First-principles data

When Sb (space group P63/mmc) is calculated with DFT (PBEsol), the lowest ω_opt(Γ) (< 0 if imaginary) is 47.16 cm⁻¹. When ordered Ga0.75Al0.25N (space group Cm) (+2% biaxial strain in the (001) plane) is calculated with GFN1-xTB (tight binding), the mean atomic volume is 13.1 Å³/atom. We ran DFT (PBE) on BiNaY (space group I4/mmm) (-4.5% biaxial strain in the (001) plane) and found that its DOS near EF (about ±0.2 eV) is 0.582 states/eV per atom, its E(ε) − E(0) is 43.48 meV per atom and its mean in-plane stress σ∥ (positive = tensile) is -5.195 GPa. When CdSe (F-43m) is measured, the zone-centre TO phonon is 169 cm⁻¹ (zincblende, 300 K). When zinc-blende CdSe is calculated with rSCAN (remark: without LO-TO splitting), the highest Γ-point phonon frequency is 163 cm⁻¹. We ran DFT (PBE) on Ta3V8W (space group R3m) (+2.4% biaxial strain in the (0001) plane) and found that its mean atomic volume is 15.2 Å³/atom. In the lab, unstrained IrMn3N (Pm-3m) shows a volume of 11.98 Å³/atom (diffraction). When IrMn3N (space group Pm-3m) (+0.5% biaxial strain in the (001) plane) is calculated with SevenNet-0 (machine-learned potential), the mean atomic volume is 11.9 Å³/atom. When AlFeLa2O6 (space group P4/mmm) is calculated with DFT (PBEsol) (remark: doubtful), the highest spin moment of any atom is 2.107 Bohr magnetons. We ran SevenNet-l3i5 (machine-learned potential) on B4Hf3NZr2 (space group R3m) and found that its lowest ω_opt(Γ) (< 0 if imaginary) is 80.70 cm⁻¹.